Computed values

| crystal | space group | theory | result | experiment |
|---|---|---|---|---|
| rhombohedral lanthanum aluminum oxide | R-3c, no. 167 | r2SCAN+rVV10 | atomic volume 10.8 Å³ per atom | volume 10.85 Å³/atom (diffraction) |
| scheelite-type hafnium germanate | - | DD-r2SCANH with spin-orbit coupling | DD-r²SCANH direct–fundamental gap difference Eg,dir − Eg 0.18 eV | - |
| alpha-BaZn2As2 | Pnma, no. 62 | the study of doping limits (r2SCAN, against HSE06's band edges) | CBM energy minus n-type Fermi-level pinning energy 0.003 eV; EF − EV at the p-type doping limit -0.90 eV | - |
| perovskite calcium hafnate | - | r²SCAN | density ρ 6.99 g cm⁻³; signed distance to the hull of all other phases (positive above) -38 meV/atom; cohesion energy 7.07 eV per atom | - |